DFT results

PBE run on barium bismuth tantalum oxide Ba2BiTaO6 [P4/mmm], pressurized to 6 GPa finished: electronic density of states near the Fermi level (within about 0.2 eV) = 0.096 states/eV per atom
SevenNet-l3i5 (machine-learned potential) run on lead tin titanium oxide Pb2SnTiO6 [Pmm2] (remark: without LO-TO splitting) finished: highest phonon wavenumber at q = 0 (without LO–TO splitting) = 775 cm⁻¹
PBE run on Ni-Bi compound Ni2Bi3 [P-3m1], in the Ni2In3 lattice finished: mean nearest-neighbour (NN) spacing = 2.648 Å, average distance from the Bi site to the atoms in its nearest-neighbour shell = 2.883 Å
LDA run on PbCdSeTe [R3m], -1.6% [0001] uniaxial strain finished: average volume per atom = 26.7 Å³/atom
PW91 run on ruthenium niobium oxide RuNbO4 [Cmmm] (remark: without LO-TO splitting) finished: highest phonon wavenumber at q = 0 (without LO–TO splitting) = 661 cm⁻¹
MACE-MPA-0 (machine-learned potential) run on ReO3-type tungsten trioxide, +1% [001] uniaxial strain finished: strain energy = 2.308 meV per atom, longitudinal stress in uniaxial tension (+) or compression (−) = 5.069 GPa
PBEsol run on FeCo3Ni3Ge [P4mm] finished: cell parameter a = 3.515 Å, unit-cell parameter c = 6.952 Å, mass per unit volume = 9.305 g/cc, mean nearest-neighbour (NN) spacing = 2.449 Å, distance from germanium to the closest atom in its first coordination shell = 2.485 Å, longest center-to-vertex distance in the Ge coordination polyhedron = 2.501 Å
r²SCAN run on WFeB [Fmmm] finished: electronic density of states near the Fermi level (within about 0.4 eV) = 0.433 states/eV per atom, largest local magnetic moment (spin contribution) = 2.589 Bohr magnetons; vs observed: WFeB (Pnma): ordered moment = 0.8 μB (for Fe, 8 K, neutron powder diffraction)
PBEsol run on Cs2ClBr [R-3m] finished: static dielectric constant κ = 5.9
GW (G0W0@PBE) run on scandium aluminum gallium oxide ScAlGa2O6 [R3] finished: calculated minimum direct energy gap = 5.731 eV
PBE run on cubic lanthanum oxide finished: mass per unit volume = 5.828 g/cc, mean nearest-neighbour (NN) spacing = 2.428 Å, cell parameter a = 11.41 Å, average distance from the La site to its 6 nearest neighbors = 2.454 Å; vs observed: density = 5.898 g/cm³ (cubic), a = 11.4 Å (C-rare earth (bixbyite), not the stable form)
PBEsol run on niobium bismuth antimonide Nb6BiSb [Pm-3], biaxial ε∥ = -1.5%, (001) plane finished: mass per unit volume = 10.30 g/cc, mean nearest-neighbour (NN) spacing = 2.667 Å, distance from bismuth to the closest atom in its first coordination shell = 2.909 Å, longest center-to-vertex distance in the Bi coordination polyhedron = 2.962 Å, strain perpendicular to the (001) plane = 1.021 %
WC run on Sn2SSe3, atomically thin sheet (remark: doubtful) finished: electron affinity = 5.28 eV
PBEsol run on δ-titanium nitride, +1.5% uniaxial deformation along [110], cell otherwise fixed finished: electronic density of states near the Fermi level (within about 0.2 eV) = 0.412 states/eV per atom, average Fermi velocity = 7.169 10⁵ m/s, strain energy = 3.503 meV per atom, longitudinal stress in uniaxial tension (+) or compression (−) = 8.086 GPa
PBEsol run on indium aluminum antimonide In2AlSb3 [C2221] finished: E_form = -0.08 eV per atom
PBEsol+SOC run on tantalum aluminum tin carbide Ta6AlSnC4 [P-6m2] finished: electronic density of states near the Fermi level (within about 0.4 eV) = 0.348 states/eV per atom